Eu2Mn12P7 [P-6] by PBE+U => magnetization M 0.20 μB/atom
ordered Mg0.5Zn0.5Se [P-4m2], +0.5% biaxial strain in the (100) plane by HSE06@PBE => calculated minimum direct band gap 2.595 eV
GaIn2BiO6 [R3] by vdW-DF => calculated minimum direct band gap 2.206 eV
rock-salt LaP [Fm-3m] by PBEsol => density ρ 5.271 g/cm³, avg. NN distance rNN 2.991 angstrom, cell parameter a 5.982 angstrom, average of the 6 shortest interatomic distances from the P site 2.991 angstrom; vs lab value: density = 5.22 g/cm³, a = 6.025 Å (NaCl type)
NiAs-type TiS, +1% uniaxial strain along [0001], other dimensions held by MS2 => N(E) within ~0.2 eV of EF 0.534 states/eV per atom, average band velocity magnitude at EF 2.716 10⁵ m/s
Bi2Te3 [R-3m] by HSE06 => calculated minimum direct band gap 0.552 eV; vs lab value: smallest direct gap = 0.18 eV
ordered CuGa0.5Al0.5O2 [P-3m1] by PBEsol => cell parameter a 2.912 angstrom, lattice constant c 11.37 angstrom, density ρ 5.726 g/cm³, avg. NN distance rNN 1.875 angstrom
ordered CdS0.5Se0.25Te0.25 [Cm], -1% biaxial strain in the (001) plane by Stillinger-Weber (force field) => atomic volume 27.3 Å3/atom
BaHfN2 [R3m] by MACE-MPA-0 (machine-learned potential) (remark: without LO-TO splitting) => top zone-centre optical mode 678 1/cm
MoTa [Cmmm], on the lattice of WMo by PBEsol => calculated VBM–CBM gap 0.00 eV
HfZrN2 [P-6m2], +1.5% biaxial strain in the (10-10) plane by PBEsol (remark: doubtful) => average band velocity magnitude at EF 4.748 10⁵ m/s
Pt3TeSSe4, 2D sheet, +0.8% uniaxial strain along a shortest lattice vector by PBE => strain energy 0.439 meV/atom, 2D uniaxial stress σ (positive in tension) 0.520 N/m
Ga2ScN3 [P3m1] by PET-OMat-S (machine-learned potential) => minimum optical phonon frequency ω_min at the Γ point (imaginary modes negative) 103.3 1/cm
Cs2LiYCl6 [Fm-3m], at 4 GPa by PBE0 => calculated minimum direct band gap 7.017 eV; vs lab value: Cs2LiYCl6 (Fm-3m) at ambient pressure: band gap = 7.5 eV (estimate from optical spectroscopy)
cubic BiK3 by PBEsol => atomic volume 38.5 Å3/atom; vs lab value: BiK3 (P63/mmc): volume = 45.17 Å³/atom (diffraction)
Sn2TiS3Se3 [Cm] by optB88-vdW => N(E) within ~0.2 eV of EF 0.210 states/eV per atom